Calculated properties

formula & symmetry & system & measured & theory & result \\
\hline
NaH & No. 225 & - & formation enthalpy = -0.292 eV/atom (rock-salt, 298 K) & DFT-r2SCAN & formation energy per atom -0.29 eV/atom \\
V$_{4}$O$_{7}$ & No. 2 & - & volume = 10.04 Å³/atom (diffraction) & SCAN & cell volume per atom 10.0 Å^3/atom \\
MgO & - & - & bulk modulus = 160 GPa (cubic) & LAK & incompressibility 172 GPa \\
B2 CoAl & - & - & - & rVV10 & second-order elastic constant C$_{33}$ 301 GPa; second-order elastic constant C$_{44}$ 142 GPa; second-order elastic constant C$_{66}$ 142 GPa \\
SrMgSnSe4 & Fdd2 & - & SrMgSnSe4 (orthorhombic): band gap = 1.8 eV & SCAN & calculated bandgap 2.32 eV \\
calcite CaCO3 & R-3c & - & bulk modulus = 74.8 GPa (calcite, isotropic polycrystal average) & DFT-PBE & incompressibility 74 GPa \\
GdPt2 & Fd-3m & on the r2SCAN structure & formation enthalpy = -299.9 kJ/mol (powder, direct synthesis calorimetry) & RPA & formation energy per atom -1.10 eV/atom \\
CrSb$_{2}$ & No. 58 & - & ordered moment = 1.94 μB (marcasite, for Cr, neutron diffraction) & B3LYP & local spin moment on Cr 3.37 μB \\
CsH2PO4 & P21/m & - & - & DFT-r2SCAN & second-order elastic constant C$_{33}$ 37.2 GPa; second-order elastic constant C$_{44}$ 10.5 GPa; second-order elastic constant C$_{66}$ 8.7 GPa \\
tetragonal CsPb$_{2}$Br$_{5}$ & No. 140 & - & bulk modulus = 11.5 GPa (tetragonal layered, high-pressure diffraction) & revTPSS & incompressibility 13 GPa \\
Cr$_{2}$GaC & No. 194 & - & a = 2.88, c = 12.61 Å (MAX phase) & vdW-DF2 & cell length a 2.968 angstrom; lattice constant c 12.711 angstrom \\
MgFe2O4 & Imma & - & MgFe2O4 (magnesioferrite, Fd-3m): formation enthalpy = -1427 kJ/mol, or -2.1135 eV/atom (298.15 K) & HSEsol & formation energy per atom -2.13 eV/atom \\